DFT results

When Mn<sub>3</sub>Cs<sub>2</sub>Se<sub>4</sub> in Ibam, #72 (temp. 300 K) is calculated with r²SCAN+rVV10, the a-axis lattice thermal conductivity is 1.7 W/m-K, the LTC along the b-axis is 1.5 W/m-K and the κ<sub>L</sub> along c is 1.3 W/m-K.
When V<sub>2</sub>SrO<sub>6</sub> in Pnma, #62 (temp. 600 K) is calculated with r2SCAN, the a-axis lattice thermal conductivity is 1.4 W/m-K, the LTC along the b-axis is 3.9 W/m-K and the κ<sub>L</sub> along c is 1.2 W/m-K.
When BaFe2O4 in Cmc21 (at 600 K) is calculated with r²SCAN+U, the a-axis lattice thermal conductivity is 1.4 W/m-K, the LTC along the b-axis is 1.3 W/m-K and the κ<sub>L</sub> along c is 1.4 W/m-K.
When Zr<sub>7</sub>Ba<sub>2</sub>O<sub>16</sub> in R-3, #148 (temp. 600 K) is calculated with r2SCAN, the lattice thermal conductivity is 2.8 W/m-K, the monoisotopic lattice thermal conductivity is 2.8 W/m-K, the κ<sub>ph</sub> with boundary scattering for 100 nm grains is 2.4 W/m-K, the lattice thermal diffusivity (D<sub>lat</sub>) is 0.96 mm²/s, the constant-volume volumetric heat capacity ρc_v is 2.94 MJ/(m³ K) and the anharmonic phonon line width in % of frequency (heat-capacity-weighted average) is 5.6.
When BeLi<sub>2</sub>F<sub>4</sub> in R-3, #148 (temp. 600 K) is calculated with r2SCAN, the lattice thermal conductivity is 2.1 W/m-K, the monoisotopic lattice thermal conductivity is 2.1 W/m-K, the κ<sub>ph</sub> with boundary scattering for 100 nm grains is 1.9 W/m-K, the lattice thermal diffusivity (D<sub>lat</sub>) is 0.58 mm²/s, the constant-volume volumetric heat capacity ρc_v is 3.52 MJ/(m³ K) and the anharmonic phonon line width in % of frequency (heat-capacity-weighted average) is 6.1.
When W<sub>2</sub>O<sub>11</sub>P<sub>2</sub> in Pnma, #62 (temp. 600 K) is calculated with r2SCAN, the a-axis lattice thermal conductivity is 1.2 W/m-K, the LTC along the b-axis is 2.7 W/m-K and the κ<sub>L</sub> along c is 1.4 W/m-K.
We ran r²SCAN+U on Mn<sub>3</sub>YSr<sub>2</sub>O<sub>8</sub> in P4/mmm, #123 (temp. 300 K) (remark: metallic, and in good metals electrons carry most of the heat; the lattice part leaves out scattering by electrons, so may be too high) and found that its a-axis lattice thermal conductivity is 5.5 W/m-K, its LTC along the b-axis is 5.5 W/m-K and its κ<sub>L</sub> along c is 3.0 W/m-K.
When beta-Fe<sub>2</sub>O<sub>3</sub> (temp. 300 K) is calculated with r²SCAN+U, the lattice thermal conductivity is 10 W/m-K, the monoisotopic lattice thermal conductivity is 10 W/m-K, the κ<sub>ph</sub> with boundary scattering for 100 nm grains is 6.2 W/m-K, the lattice thermal diffusivity (D<sub>lat</sub>) is 3.4 mm²/s, the constant-volume volumetric heat capacity ρc_v is 3.06 MJ/(m³ K) and the anharmonic phonon line width in % of frequency (heat-capacity-weighted average) is 2.2. When Fe2O3 (R-3c) is measured, the thermal conductivity is 11.3 W/(m K) (300 K).
We ran r²SCAN+rVV10 on Zn2Sn2Sb3As in C2 (at 300 K) and found that its a-axis lattice thermal conductivity is 11 W/m-K, its LTC along the b-axis is 11 W/m-K and its κ<sub>L</sub> along c is 11 W/m-K.
When CaCoP2O7 in P-1 (at 300 K) is calculated with r²SCAN+U, the a-axis lattice thermal conductivity is 1.6 W/m-K, the LTC along the b-axis is 2.1 W/m-K and the κ<sub>L</sub> along c is 2.0 W/m-K.
We ran r²SCAN+rVV10 on Ga<sub>2</sub>Mg<sub>2</sub>Se<sub>5</sub> in P-3m1, #164 (temp. 300 K) and found that its lattice thermal conductivity is 5.3 W/m-K, its monoisotopic lattice thermal conductivity is 5.4 W/m-K, its κ<sub>ph</sub> with boundary scattering for 100 nm grains is 3.5 W/m-K, its lattice thermal diffusivity (D<sub>lat</sub>) is 3.2 mm²/s, its constant-volume volumetric heat capacity ρc_v is 1.68 MJ/(m³ K) and its anharmonic phonon line width in % of frequency (heat-capacity-weighted average) is 2.1.
We ran r²SCAN+rVV10 on Sn3As4 in P-43m (at 600 K) and found that its lattice thermal conductivity is 4.4 W/m-K, its monoisotopic lattice thermal conductivity is 4.5 W/m-K, its κ<sub>ph</sub> with boundary scattering for 100 nm grains is 3.0 W/m-K, its lattice thermal diffusivity (D<sub>lat</sub>) is 3.0 mm²/s, its constant-volume volumetric heat capacity ρc_v is 1.49 MJ/(m³ K) and its anharmonic phonon line width in % of frequency (heat-capacity-weighted average) is 1.2.
We ran r2SCAN on Tb3FeGaS7 in P63 (at 300 K) and found that its lattice thermal conductivity is 0.84 W/m-K, its monoisotopic lattice thermal conductivity is 0.85 W/m-K, its κ<sub>ph</sub> with boundary scattering for 100 nm grains is 0.70 W/m-K, its lattice thermal diffusivity (D<sub>lat</sub>) is 0.46 mm²/s, its constant-volume volumetric heat capacity ρc_v is 1.85 MJ/(m³ K) and its anharmonic phonon line width in % of frequency (heat-capacity-weighted average) is 5.5.
We ran r2SCAN on BaMg2(PO4)2 in R-3 (at 300 K) and found that its a-axis lattice thermal conductivity is 5.9 W/m-K, its LTC along the b-axis is 5.9 W/m-K and its κ<sub>L</sub> along c is 2.2 W/m-K.
When beta-RuP<sub>4</sub> (temp. 300 K) is calculated with r2SCAN, the lattice thermal conductivity is 27 W/m-K, the monoisotopic lattice thermal conductivity is 29 W/m-K, the κ<sub>ph</sub> with boundary scattering for 100 nm grains is 13 W/m-K, the lattice thermal diffusivity (D<sub>lat</sub>) is 13 mm²/s, the constant-volume volumetric heat capacity ρc_v is 2.15 MJ/(m³ K) and the anharmonic phonon line width in % of frequency (heat-capacity-weighted average) is 0.30.
When CdS in R3m, #160 (temp. 300 K) is calculated with r²SCAN+rVV10, the a-axis lattice thermal conductivity is 9.3 W/m-K, the LTC along the b-axis is 9.3 W/m-K and the κ<sub>L</sub> along c is 9.0 W/m-K. Experimentally, CdS (greenockite, P63mc) has a thermal conductivity of 14 W/(m K) (in the basal plane). Experimentally, CdS (wurtzite, P63mc) has a thermal conductivity of 0.2 W/(cm K) (along c).